[r2SCAN] NaGeH3 (space group Pnma, orthorhombic): density = 2.50 g/cm³, energy above competing phases = 36 meV/atom, cohesive energy = 2.47 eV/atom
[HSE06] LiBO2 (space group Cmc21): calculated least direct gap = 9.06 eV, density = 3.00 g/cm³, energy above competing phases = 72 meV/atom [lab value: LiBO2 (P21/c): optical gap 7.56 eV (vacuum-UV transmission cutoff), density 2.223 g/cm³ (298 K)]
[r2SCAN+U] Mn9O10 (space group Cm, monoclinic): largest atomic moment = 4.00 μB, magnetisation = 0.00 T, lead of parallel spins over the best other order = -92.5 meV per magnetic atom
[r2SCAN+rVV10] Na2B3O (space group Cmmm, orthorhombic): volume = 12 Å³/atom
[r2SCAN] NaTaSe2 (space group P63/mmc, hexagonal): density = 7.45 g/cm³, cohesive energy = 4.62 eV/atom
[r2SCAN+D4] Lu2SbS3I3 (space group P21/m, monoclinic): density = 5.23 g/cm³, energy above competing phases = 38 meV/atom
[HSEsol] Mg2BeN2 (space group Ibam, orthorhombic): volume = 9 Å³/atom
[r2SCAN] UNiGa2 (space group Cmcm): density = 10.52 g/cm³, cohesive energy = 4.35 eV/atom, states at Fermi level = 0.74 per eV per atom
[r2SCAN] FeCo2RhIr4 (space group I4/mmm, tetragonal): magnetic moment = 0.0 μB/atom
[PBE] SrMgCu (space group Pnma): bulk modulus = 32 GPa
[r2SCAN] SrZrF6 (space group P21/m, monoclinic): density = 4.64 g/cm³, energy above competing phases = 10 meV/atom, cohesive energy = 5.75 eV/atom
[r2SCAN] TlOF (space group Pnma, orthorhombic): density = 9.86 g/cm³, cohesive energy = 3.33 eV/atom [lab value: TlOF (cubic, I213): density 9.9 g/cm³]
[a test of r2SCAN+U's magnetic order (no splitting calculated)] lepidocrocite (FeO(OH)) (space group Cmc21, orthorhombic): mean altermagnetic splitting in HSE06 = 0.000 eV
[PBEsol] RuReO4 (space group Pc): magnetic moment = 0.0 μB/atom
[r2SCAN] NaCo3CrS5 (space group Cm): magnetic moment = 0.0 μB/atom
[r2SCAN] KCrCoP2 (space group I-4m2): volume = 19 Å³/atom
[PBE] Na3MnCrS5 (space group C2/m, monoclinic): volume = 19 Å³/atom
[r2SCAN linear response, mean field] KYCo2O5 (space group P4/mmm): mean-field Néel temperature by linear response = 1544 K
[r2SCAN+U] zircon-type YCrO4: volume = 13 Å³/atom [lab value: volume 13.17 Å³/atom (diffraction)]
[r2SCAN+rVV10] NbMnSb2 (space group P-3m1, trigonal): formation energy = -0.2 eV/atom
[r2SCAN] La2BiO3Br3 (space group Cmme): calculated least direct gap = 4.11 eV
[r2SCAN] Li2ZnTiO4 (space group C2221, orthorhombic): calculated least direct gap = 4.78 eV
[r2SCAN] LiBeN (space group P4/nmm): density = 2.32 g/cm³, cohesive energy = 4.36 eV/atom
[r2SCAN+rVV10] Rb2CuSbCl6 (space group Fm-3m, cubic): formation energy = -1.5 eV/atom